trigonal BeZnSeTe (P3m1), -1% biaxial strain in the (0001) plane; DFT-PBEsol; calculated smallest direct gap 1.351 eV
tetragonal WSiC2 (P-4m2), on the lattice of TiSiC2; DFT-r2SCAN; density of states within about 0.2 eV of the Fermi level 0.432 states/eV per atom
tetragonal B2NAs (P-4m2), at 6 GPa; DFT-PBEsol; lowest optical phonon at the zone centre (negative if imaginary) 302.6 cm⁻¹
rhombohedral AlCu (R-3m); DFT-PBEsol; bulk modulus 120 GPa
rhombohedral ordered Mg0.5Zn0.5O (R-3m), +0.75% biaxial strain in the (11-20) plane; PET-OMAD-S (machine-learned potential); energy relative to the unstrained cell 1.096 meV/atom; mean in-plane stress, positive in tension 2.475 GPa
fcc Ca (Fm-3m), -3% biaxial strain in the (001) plane; DFT-PBEsol; density 1.683 g/cm³; mean distance to the nearest neighbour 3.741 Å; shortest distance from Ca to its first shell of neighbours 3.741 Å; longest distance from Ca to its first shell of neighbours 3.870 Å; strain normal to the (001) plane 3.545 % [measured: unstrained Ca (α, Fm-3m): density 1.55 g/cm³ (300 K)]
AlBN2 (Pm), +3.6% shear strain between [010] and [100]; GW (G0W0 from PBE); calculated smallest direct gap 4.574 eV
beta-CdH2O2; PET-MAD-S 1.6+D3(BJ) (machine-learned potential); volume 9.8 Å³ per atom [measured: CdH2O2 (Cm): volume 9.85 Å³/atom (diffraction)]
tetragonal Pb2SnS2Se (I4/mmm), +1.5% biaxial strain in the (001) plane, other dimensions held; PET-OMat-S (machine-learned potential); energy relative to the unstrained cell 4.796 meV/atom; mean in-plane stress, positive in tension 1.804 GPa
Ge; DFT-PBEsol; volume 22.8 Å³ per atom [measured: volume 22.64 Å³/atom (298 K, diffraction)]
tetragonal KLiSe (P4/nmm); DFT-HSE06; calculated band gap 3.68 eV
tetragonal LiZnPS4 (I-4), at 3 GPa; DFT-HSE06; calculated band gap 3.64 eV [measured: LiZnPS4 (I-4) at ambient pressure: band gap 3.38 eV (powder, optical gap)]
hexagonal LiMg (P-6m2); DFT-PBE (remark: doubtful); mean Fermi velocity 8.162 10⁵ m/s
rock-salt ScN; DFT-PBEsol (remark: without LO-TO splitting); highest zone-center phonon frequency 305 cm⁻¹ [measured: ScN (Fm-3m): highest zone-centre phonon 340.7 cm⁻¹ (film, spectroscopic ellipsometry)]
trigonal AlBNP (P3m1), +2.4% biaxial strain in the (0001) plane; DFT-PBEsol; lowest optical phonon at the zone centre (negative if imaginary) 174.3 cm⁻¹; mean lattice thermal conductivity at 300 K 140.5 W/(m K); lattice thermal conductivity across the c axis at 300 K 160.1 W/(m K); lattice thermal conductivity along the c axis at 300 K 101.4 W/(m K); mean lattice thermal conductivity at 300 K with a single isotope of each element 143.3 W/(m K)
trigonal BaAlGeH (P3m1), +2% biaxial strain in the (0001) plane; DFT-PBEsol; volume 21.2 Å³ per atom [measured: unstrained BaAlGeH (P3m1): volume 21.32 Å³/atom (300 K, diffraction)]
hcp Hf, at 2 GPa; DFT-r2SCAN; density of states within about 0.2 eV of the Fermi level 0.663 states/eV per atom; mean Fermi velocity 4.264 10⁵ m/s; Drude plasma energy (mean over directions) 4.327 eV; Drude plasma energy (in the basal plane) 4.245 eV; Drude plasma energy (along c) 4.487 eV; resistivity times mean free path, ρλ (mean over directions) 13.94 10⁻¹⁶ Ω m²
cubic Fe3Ag (Pm-3m); MACE-MPA-0 (machine-learned potential); volume 13.5 Å³ per atom
tetragonal InB3P4 (I-42m); SCAN; hole mass (harmonic mean over directions) 0.264 m_e
InAl3P4 (P-4m2), on the lattice of InGa3P4; DFT-PBEsol; hole mass (harmonic mean over directions) 0.309 m_e
zinc-blende ZnSe (F-43m), -1.5% biaxial strain in the (001) plane; AM05; mean electron effective mass 0.10 electron masses [measured: unstrained ZnSe (F-43m): electron mass 0.14 m_e (298 K)]
trigonal TaHfC2 (P-3m1); DFT-PBEsol; elastic Debye temperature 514.2 K
trigonal Ga2AlP3 (P3m1); DFT-PBEsol; bulk modulus 86 GPa
ZrNiGe half-Heusler; PET-OMat-S (machine-learned potential) (remark: without LO-TO splitting); highest zone-center phonon frequency 245 cm⁻¹